Calculated properties

When the vanadium rhenium oxide V6ReO12 in R-3 is calculated with r2SCAN, the net magnetization is 0.05 μB per atom.
We ran PBE+D3(BJ) on the tungsten platinum sulfide W3PtS8 in P-6m2 and found that its theoretical E_g is 0.00 eV.
When rutile TiO2 (-3% equibiaxial strain in (100)) is calculated with optB86b-vdW, the V/N is 10.3 Å³ per atom. In experiments on unstrained TiO2 (P42/mnm), the volume is 10.41 Å³/atom (diffraction).
We ran WC on Nb2Co2CuAg intermetallic in Pmma (strained +4.5% in shear between [100] and [010]) and found that its net magnetization is 0.20 μB per atom.
When eta-AuSn4 in Ccce (+0.75% equibiaxial strain in (010)) is calculated with PBEsol, the density of states within about 0.2 eV of the Fermi energy is 0.452 states/eV per atom, the strain energy is 0.459 meV/atom and the half-trace of the in-plane stress tensor (compression negative) is 0.494 GPa.
We ran CHGNet 0.3.0 (machine-learned potential) on cubic CsPbF3 in Pm-3m and found that its V/N is 23.7 Å³ per atom. Experiment gives it a volume of 21.77 Å³/atom (diffraction).
When the sodium niobium sulfide NaNbS2 in P6_3/mmc (-3.6% equibiaxial strain in (10-10)) is calculated with PET-MAD-S 1.6 (machine-learned potential), the lowest optical-branch frequency at the BZ center (negative for an imaginary mode) is 65.96 1/cm.
We ran PBE on Ru2IrNi intermetallic in Pmm2 (uniaxially strained by +1% along [100]) and found that its density of states within about 0.2 eV of the Fermi energy is 1.259 states/eV per atom, its mean Fermi velocity ⟨v_F⟩ is 2.982 10⁵ m/s, its strain energy is 1.273 meV/atom and its uniaxial tensile stress (negative in compression) is 3.527 GPa.
We ran r²SCAN+D3(BJ) on WHfS3Te in P3m1 (external pressure of 2 GPa) and found that its theoretical E_g is 0.00 eV.
When GaAlNP in Pmm2 is calculated with PBE+D3(BJ), the V/N is 15.1 Å³ per atom.
When V in Im-3m is calculated with WC, the density of states within about 0.2 eV of the Fermi energy is 1.725 states/eV per atom and the mean Fermi velocity ⟨v_F⟩ is 4.056 10⁵ m/s.
We ran r²SCAN+D3(BJ) on In2SeS in R3m and found that its CBM effective mass is 0.15 m₀.
When SrCoPO2 in P4/mmm is calculated with PBEsol, the heat of formation is -0.83 eV/atom.
We ran PET-MAD-S 1.6+D3(BJ) (machine-learned potential) on InSbSe2Te in R3m and found that its V/N is 27.5 Å³ per atom.
When Sr3Ru2O5Br2 in I4/mmm (+3% equibiaxial strain in (001)) is calculated with PBE, the density of states within about 0.4 eV of the Fermi energy is 0.648 states/eV per atom.
When Sn2Si6C7Ge in P3m1 (-1% equibiaxial strain in (0001)) is calculated with PET-MAD-S 1.6 (machine-learned potential), the V/N is 12.6 Å³ per atom.